Computed values

compound, symmetry, system, theory, remark, result, lab value
α-cristobalite-like CO2 (001), #92, 4.2 Å film, PBE, -, IP 9.01 eV, -
D022 NbPd3, #139, "neutral niobium on the palladium site (site 2 of 2), 36-atom cell", r2SCAN, -, density of electronic states g(E) within roughly 0.4 eV on either side of the Fermi level 0.594 states/eV per atom, -
tetragonal Pt5Rh3, #139, "neutral oxygen interstitial, 32-atom cell", PBE, -, density of electronic states g(E) within roughly 0.4 eV on either side of the Fermi level 1.444 states/eV per atom, -
scheelite-type ZrGeO4 (001), -, 5.3 Å film, MS2, doubtful: it includes the strain energy of another functional's geometry, surface energy 1.06 J/m2, -
monoclinic Ti2Mo3 (100), #12, 19.0 Å film, PBEsol, -, workfunction 3.50 eV, -
Mg2CdCuZn4O8, Pm, -, PBE+U+D3(BJ), -, max. atomic spin moment m_s 0.742 Bohr magnetons, -
triclinic Cs3KTl4O4, #1, -, r2SCAN, doubtful, harmonic average of the effective mass of holes over crystal directions 1.512 m₀, -
tetragonal Al4SbAs2P, #111, -, r2SCAN, -, m_e* 0.22 m₀, -
Zr2TaC2N, I4/mmm, "neutral N vacancy, 30-atom cell", AM05, -, density of electronic states g(E) within roughly 0.4 eV on either side of the Fermi level 0.274 states/eV per atom, -
TaWGe2Si2, Cm, -, MACE-MPA-0 (machine-learned potential), -, ΔH_f -0.20 eV per atom, -
r-BN, R3m, "sheet, 2 layers", rev-vdW-DF2, -, calculated band gap E_g 4.38 eV, "BN (R3m): optical gap = 6.15 eV (film, 1 layer, 4 K, deep-UV reflectance contrast)"
orthorhombic BaAg2SnS4 (001), #23, 12.5 Å film, PBE, -, electron affinity 4.08 eV, -
cubic InP, #216, "neutral copper interstitial, 32-atom cell", LDA, -, calculated largest eigenvalue gap in the neighborhood of the Fermi level 0.587 eV; calculated energy gap between occupied and unoccupied states 0.000 eV, "undoped InP (cubic (-43m), F-43m): band gap = 1.35 eV"
trigonal Te, P3121, "(0001) surface, 13.9 Å film", LDA, -, workfunction 4.81 eV, "Te (A8, P3121): work function = 4.76 eV (photoelectric)"
rhombohedral Pd4TeS7, #146, -, PBE, -, ρ 5.769 g/cm^3; average nearest-neighbor distance 2.255 Å; a-axis length 8.587 Å; cell length c 10.52 Å; mean separation ⟨d⟩ between tellurium and its 4 closest neighbors 2.575 Å; mean separation ⟨d⟩ between sulfur and its 4 closest neighbors 2.450 Å, -
Sr4Se3S, Pm-3m, -, PBE, -, ρ 4.224 g/cm^3; average nearest-neighbor distance 3.122 Å; a-axis length 6.245 Å; mean separation ⟨d⟩ between sulfur and its 6 closest neighbors 3.122 Å; mean separation ⟨d⟩ between selenium and its 6 closest neighbors 3.122 Å, -
orthorhombic Ta2W3Mo (010), #35, 4.5 Å film, PBEsol, -, workfunction 4.69 eV, -
tetragonal PbWS4, #88, -, PBEsol, -, a-axis length 6.159 Å; cell length c 15.51 Å; ρ 5.863 g/cm^3; average nearest-neighbor distance 2.322 Å; shortest interatomic distance 2.198 Å, -
monoclinic WMoS3Se, #8, "sheet, 2 layers", PBE+D3(BJ), doubtful, electron affinity 4.55 eV, -
monoclinic CdSn5O6, #6, -, PBE+D3(BJ), -, average interlayer spacing 4.690 Å, -
α-PbO2-type GeO2, Pbcn, "(100) surface, 6.6 Å film", HSE06@PBE, -, calculated minimum vertical band gap 3.630 eV, "bulk GeO2 (rutile, P42/mnm): band gap = 4.68 eV"
hexagonal La8Te, #189, "neutral vacant lanthanum site (13-fold site), 27-atom cell", PBEsol, -, average outward movement of the atoms coordinating the defect site -0.026 Å; max. displacement of host atoms 0.218 Å, -
orthorhombic SrBiO2I (100), #63, 11.7 Å film, PBE+D3(BJ), -, electron affinity 4.33 eV, -
trigonal TiSn2S4Se2, #156, "neutral vacant selenium site (next to 3 Ti), 36-atom cell, from the pure elements", r2SCAN+D3(BJ), -, formation energy E_f 2.29 eV, -